Calculated properties

Q: What does GGA-PBEsol give for SnZn2AuCa (I4mm)?
A: The density of electronic states g(E) within roughly 0.2 eV on either side of the Fermi level is 0.425 states/eV per atom, the Drude plasma energy ħω_p averaged over directions is 6.184 eV, the ħω_p,ab is 5.895 eV, the Drude plasma energy ħω_p along the c axis is 6.726 eV, the direction-averaged ρλ is 11.46 10⁻¹⁶ Ω m² and the resistivity–mean free path product in the basal plane is 11.77 10⁻¹⁶ Ω m².

Task: estimate the HSE result for Tb2LaK3S6 (C2/m).
Answer: net magnetic moment μ 1.00 μB/atom

Q: What does GGA-PBEsol give for rutile SnO2 (P42/mnm)?
A: The V/N is 12.2 Å³/atom.
Experiment gives it a volume of 11.92 Å³/atom (diffraction).

Task: estimate the HISS result for wurtzite BP (-3.6% uniaxial strain along [0001]).
Answer: calculated direct band gap 3.825 eV
When BP (F-43m) is measured, the smallest direct gap is 4.25 eV (film, photo- and electroreflectance).

Task: estimate the SevenNet-0 (machine-learned potential) result for Ga2NAs (P3m1) (+1.5% biaxial strain in the (11-20) plane, other dimensions held).
Answer: strain energy 3.115 meV atom⁻¹ and average in-plane stress (σxx + σyy)/2 (tensile > 0) 1.812 GPa

Task: estimate the HSE result for CoV (P2/m).
Answer: calculated bandgap energy 0.00 eV

Task: estimate the MS2 result for B2 FeSi (at 6 GPa).
Answer: density of electronic states g(E) within roughly 0.2 eV on either side of the Fermi level 0.067 states/eV per atom

Task: estimate the r2SCAN+D3(BJ) result for SeTe2 (P1) (-0.5% biaxial strain in the (001) plane).
Answer: lowest zone-centre optic mode frequency (negative when imaginary) 47.05 cm-1

Q: What does BEEF-vdW give for RuNbHfN3 (P312)?
A: The V/N is 11.0 Å³/atom.

Task: estimate the PET-MAD-S 1.6 (machine-learned potential) result for Sn4RuIr3La2Ca2 (Fmm2).
Answer: bulk modulus K 62 GPa

Q: What does r²SCAN give for L11 NiCu?
A: The V/N is 10.9 Å³/atom.

Q: What does HSE give for Au2KRbSeS (Amm2) (-1% biaxial strain in the (001) plane)?
A: The calculated direct band gap is 3.100 eV.

Q: What does GGA-PBEsol give for AgLu3O6 (P-1)?
A: The modulus of rigidity (Hill average) is 70.87 GPa, the E_VRH is 185.2 GPa, the Voigt-Reuss-Hill Poisson ratio ν_VRH is 0.307, the longitudinal sound speed in the polycrystalline material is 5.150 km/s and the speed of sound (shear waves, polycrystal) is 2.719 km/s.

Task: estimate the GGA-PBEsol result for CaMgS2 (P4/mmm).
Answer: lowest zone-centre optic mode frequency (negative when imaginary) 113.7 cm-1

Task: estimate the GGA-PBEsol result for LaPO4 (I41/a).
Answer: hole conductivity effective mass (directional harmonic mean) 2.660 m_0, modulus of rigidity (Hill average) 43.82 GPa, E_VRH 119.7 GPa, C11 227.0 GPa, C12 119.8 GPa and C13 110.2 GPa
In experiments on LaPO4 (P21/c), the shear modulus is 58 GPa (polycrystal). In experiments on LaPO4 (monazite, P21/c), the Young's modulus is 133 GPa.

Q: What does HISS give for Ga2NSb (Pmc21)?
A: The calculated bandgap energy is 0.00 eV.